r2SCAN+rVV10 gives SrGe2P2 [R-3m, rhombohedral] (-0.75% strain applied along the [0001] axis) a volume of 21.7 Å³/atom.

BEEF-vdW predicts that Ga4B2As5Sb [P3m1, trigonal] has a shear modulus (Hill average) of 41.17 GPa, a Young's modulus (Hill average) of 102.0 GPa, an elastic constant C11 of 119.6 GPa, an elastic constant C12 of 36.58 GPa, an elastic constant C13 of 29.35 GPa and an elastic constant C33 of 157.0 GPa.

r2SCAN meta-GGA predicts that PbNiC2O6 [R-3m, rhombohedral] has a hole mass (harmonic mean over directions) of 3.208 m_e and a largest spin moment on one atom of 1.731 μB.

r2SCAN meta-GGA gives ZrScC4 [P6/mmm, hexagonal] a calculated band gap of 0.00 eV.

r2SCAN meta-GGA gives AlB2-type tungsten diboride a density of states within about 0.2 eV of the Fermi level of 0.443 states/eV per atom, a mean Fermi velocity of 7.521 10⁵ m/s, a shear modulus (Hill average) of 161.5 GPa, a Young's modulus (Hill average) of 419.3 GPa, an elastic constant C11 of 648.6 GPa and an elastic constant C12 of 153.6 GPa.

HSE03 gives Y5CoHg4 [P4/mmm, tetragonal] (P = 0.5 GPa) a density of states within about 0.2 eV of the Fermi level of 0.560 states/eV per atom, a spin polarisation near the Fermi level of 0.30 % and a largest spin moment on one atom of 1.800 μB.

HSE06 hybrid DFT gives Ba2ZnO3 [Immm, orthorhombic] (-1% strain applied along the [100] axis) a lattice constant a of 3.686 Å, a lattice constant b of 4.283 Å, a lattice constant c of 13.26 Å, a density of 6.155 g/cm³, a mean distance to the nearest neighbour of 2.237 Å and a shortest distance from Ba to its first shell of neighbours of 2.686 Å.

HSE06 hybrid DFT predicts that MgLa3S [Pmmm, orthorhombic] has a volume of 33.5 Å³/atom.

r2SCAN+D3(BJ) predicts that TiMo3Se6Te2 [Imm2, orthorhombic] has a formation energy of -0.70 eV/atom.

mBEEF predicts that MgSc2SnO [P4/mmm, tetragonal] has a formation energy of -1.14 eV/atom.

SevenNet-0 (machine-learned potential) gives MgAg5Al4 [P4/mmm, tetragonal] an elastic constant C11 of 60.60 GPa, an elastic constant C12 of 84.21 GPa, an elastic constant C13 of 71.70 GPa, an elastic constant C33 of 111.2 GPa and an elastic constant C44 of 10.87 GPa.

r2SCAN meta-GGA predicts that MnCuCo4Sn2 [P4/mmm, tetragonal] ((001)-plane biaxial strain: +1.5%) (remark: doubtful: it relaxed to a cell whose proportions differ from the given one's by over 8%) has a volume of 13.4 Å³/atom.

HSE06 hybrid DFT predicts that ScGaN2 [P-3m1] (on the lattice of InGaN2) has a calculated band gap of 1.52 eV.

optPBE-vdW gives ZrTaSnTe6 [Cm, monoclinic] a density of states within about 0.2 eV of the Fermi level of 0.352 states/eV per atom.

evGW0@r2SCAN predicts that Hg2GeTe4 [I-42m, tetragonal] has a calculated band gap of 1.32 eV. As measured, Hg2GeTe4 (I-4) has a band gap of 0.4 eV (polycrystal, Goldsmid-Sharp estimate from the measured Seebeck maximum).

r2SCAN meta-GGA predicts that Cu3SbTe4 [C2/m, monoclinic] has a density of 7.120 g/cm³, a mean distance to the nearest neighbour of 2.696 Å, a lattice constant a of 11.16 Å, a lattice constant b of 8.133 Å, a lattice constant c of 4.232 Å and a β of the conventional cell of 91.73 °.

DFT-LDA gives C14H6Br2O2 [P-1, triclinic] (P = 8 GPa) (remark: doubtful) an electron effective mass of 1.47 m_e.

r2SCAN meta-GGA predicts that Na2LiTiCl6 [P-3m1, trigonal] has a magnetic moment of 0.10 μB/atom.

HSE03 gives Y4SnAsS2 [P2/m, monoclinic] (in the unit cell of Y4SnSbS2) a density of states within about 0.2 eV of the Fermi level of 0.279 states/eV per atom.

HSE06 hybrid DFT gives Si3GeC4 [Amm2, orthorhombic] a volume of 11.1 Å³/atom.

r2SCAN meta-GGA gives TiTa4Re5 [P4/mmm, tetragonal] (in the unit cell of TiTa4Mn5) a density of states within about 0.2 eV of the Fermi level of 0.434 states/eV per atom, a shear modulus (Hill average) of 208.0 GPa, a Young's modulus (Hill average) of 545.6 GPa, an elastic constant C11 of 780.4 GPa, an elastic constant C12 of 330.8 GPa and an elastic constant C13 of 332.8 GPa.

r2SCANh gives Pb2Zn2SeTe3 [P-4m2, tetragonal] a calculated smallest direct gap of 1.515 eV and a median energy of the optical transitions of 4.126 eV.

MACE-MPA-0 (machine-learned potential) predicts that NaCdBr3 [R-3, rhombohedral] has a lowest optical phonon at the zone centre (negative if imaginary) of 42.07 cm⁻¹.

HSE06 hybrid DFT gives silver thioarsenate [Pmn21, orthorhombic] an electron effective mass of 0.21 m_e.